B5Bi2As2Sb in R3m, rhombohedral; HSE06; theoretical Eg: 1.0 eV
TaIn2 in P4/mmm, tetragonal; rev-vdW-DF2; theoretical Eg: 0.0 eV
PbZn3Te4 in R3m, rhombohedral, keeping the HgZn3Te4 lattice; r2SCAN+rVV10; theoretical Eg: 0.8 eV
HfZr2Co3Ni3Ga3 in Imm2, orthorhombic; GGA-PBEsol; theoretical Eg: 0.0 eV
Bi3SbTe4Br4 in Cm; HSE06+D3(BJ); theoretical Eg: 1.5 eV
Au3InSb2 in I4/mmm, tetragonal; HSE06; theoretical Eg: 0.0 eV
IrGe2 in I4/mcm, tetragonal; HISS+SOC; theoretical Eg: 0.0 eV
monoclinic Cu2SiS3 in Cc, monoclinic; OFR2; theoretical Eg: 1.3 eV; vs lab value: band gap = 2.56 eV (powder)
cubic Laves phase NbCo2, +3% equibiaxial strain in (001), other strain components zero; HSE06; theoretical Eg: 0.0 eV; vs lab value: unstrained NbCo2 (MgCu2 type, Fd-3m): band gap = 0 eV (a metal, no gap)
Ti2Mo in Fmmm, orthorhombic; HSE06; theoretical Eg: 0.0 eV
Cs2AuCl in Cmcm, orthorhombic, +2.4% equibiaxial strain in (001); DD-r2SCANH; theoretical Eg: 1.7 eV
AlB2-type ZrB2, -1% equibiaxial strain in (10-10); GGA-PBEsol; theoretical Eg: 0.0 eV
Ba2CaSnS4 in P2/m, monoclinic; HSE06; theoretical Eg: 2.2 eV
Ga2AlAsTe3 in Cm; PBEsol0; theoretical Eg: 1.3 eV
A15 W; MS-B86bl; theoretical Eg: 0.0 eV; vs lab value: band gap = 0 eV (β, a metal, no gap)
RbAcTe2 in P6_3/mmc, hexagonal; optB86b-vdW; theoretical Eg: 1.8 eV
K2MnI5Br in I4mm, tetragonal; HSE06; theoretical Eg: 0.0 eV
zinc blende GaAs; HSE06; theoretical Eg: 1.4 eV; vs lab value: band gap = 1.42 eV (sphalerite, 298 K)
Rb3AuI2 in Immm; DD-r2SCANH; theoretical Eg: 5.2 eV
ZrPd2O6 in P-31m; HLE17; theoretical Eg: 1.2 eV
gamma-TeO2 in P2_12_12_1, orthorhombic, -3.6% [100] uniaxial strain, lateral dimensions fixed; HSE06; theoretical Eg: 4.2 eV; vs lab value: unstrained TeO2 (amorphous): optical gap = 3.79 eV (bulk glass)
Al4CN2O in I-42m, tetragonal; GGA-PBEsol; theoretical Eg: 1.9 eV
ZrS2 in P63mc, +1.2% uniaxial strain along [0001]; HSE06+D3; theoretical Eg: 2.0 eV; vs lab value: ZrS2 (P-3m1): band gap = 1.68 eV (n-type)
PbSi3C3Sn in Pm, monoclinic; r²SCAN; theoretical Eg: 0.0 eV